Within vdW-DF-cx, 3C-AlN is found to have a volume of 11 Å³/atom. When AlN (P63mc) is measured, the volume is 10.43 Å³/atom (diffraction). TaNb₃AsBi₃ (Pmm2, #25) (ε_[010] = -2.4%, uniaxial) was studied in HSE, where its volume equals 21 Å³/atom. Within r²SCAN, Sr₂NF (R3̄m, #166) is found to have a modulus of rigidity (Hill average) of 38.11 GPa, an E_Hill of 94.63 GPa, an elastic constant C11 of 131.0 GPa, an elastic constant C12 of 35.92 GPa and an elastic constant C13 of 34.23 GPa. Within HSE06+D3, Bi₂OS₂ (P4/nmm, #129) (+3% (110) biaxial strain) is found to have a computed lowest direct bandgap of 1.226 eV, an E_strain of 16.52 meV atom⁻¹ and an average in-plane normal stress (+ tensile, − compressive) of 3.819 GPa. Measurements on Bi2OS2 (P4/nmm) find an optical gap of 0.99 eV (from a Tauc plot that assumes a direct transition, at an unstated temperature, by diffuse reflectance, on a powder). intermetallic Nb₅Mo₃ (P4/mmm, #123) (+1% (100) biaxial strain) was studied in GGA-PBEsol, where its lowest Γ-point phonon frequency excluding acoustic modes (imaginary reported as negative) equals 53.41 cm-1. alpha2-Ti₃Ga was studied in PET-OMat-S (machine-learned potential), where its volume equals 16 Å³/atom. As measured, it has a volume of 16.54 Å³/atom (diffraction). Within PET-MAD-S 1.6 (machine-learned potential), magnesium hafnium carbide (MgHf₂C) (R3m, #160) is found to have a lowest Γ-point phonon frequency excluding acoustic modes (imaginary reported as negative) of 105.5 cm-1. WPtNi (P4/nmm) was studied in PET-OMat-S (machine-learned potential), where its modulus of rigidity (Hill average) equals 88.00 GPa, its E_Hill equals 234.4 GPa, its elastic constant C11 equals 416.6 GPa, its elastic constant C12 equals 128.0 GPa, its elastic constant C13 equals 184.0 GPa and its elastic constant C33 equals 281.9 GPa. L1₂-ordered Pd₃Ag was studied in MACE-MPA-0 (machine-learned potential), where its volume equals 16 Å³/atom. Al₃InP₃Sb (Pmm2, #25) was studied in GGA-PBEsol, where its computed energy gap equals 0.7 eV. Within SevenNet-0 (machine-learned potential), sodium lanthanum vanadium oxide (NaLaVO₄) (P4/nmm, #129) (under uniaxial strain of -2.25% in the [001] direction, other dimensions fixed) (remark: not the ground state) is found to have an E_strain of 2.551 meV atom⁻¹ and a uniaxial stress σ (positive in tension) of -2.792 GPa. Ge2BiSbS5 (Cm) was studied in WC, where its computed lowest direct bandgap equals 0.498 eV.